SrSnP in P4/nmm, no. 129 / DFT (PBEsol) / elastic constant C33: 116.1 GPa / elastic constant C44: 18.90 GPa / Poisson's ratio (Hill average): 0.267 / longitudinal speed of sound in a polycrystal: 4.101 km/s / transverse speed of sound in a polycrystal: 2.313 km/s / elastic Debye temperature: 253.2 K; vs expt.: Debye temperature 246 K (tetragonal CaGaN type, single crystal, calorimetric, relaxation calorimetry)
YNb3C3 in P-6m2, -3% biaxial strain in the (0001) plane / DFT (PBE) / lattice constant a: 3.372 Å / lattice constant c: 11.16 Å / density: 6.098 g/cm³ / mean distance to the nearest neighbour: 2.096 Å / shortest distance from Nb to its first shell of neighbours: 1.947 Å / longest distance from Nb to its first shell of neighbours: 2.429 Å
SnHfMoSe6 in P3m1 / rev-vdW-DF2 / density: 6.760 g/cm³ / mean distance to the nearest neighbour: 2.653 Å / lattice constant a: 3.664 Å / lattice constant c: 18.32 Å / mean distance from the Hf site to its 6 nearest neighbours: 2.661 Å
Ti₂Nb₃N₅ in P6̄m2, no. 187, (0001) in-plane biaxial strain of +1.6%, no out-of-plane cell relaxation / DFT (LDA) / density of states within about 0.2 eV of the Fermi level: 0.507 states/eV per atom / energy relative to the unstrained cell: 11.85 meV/atom / mean in-plane stress, positive in tension: 11.75 GPa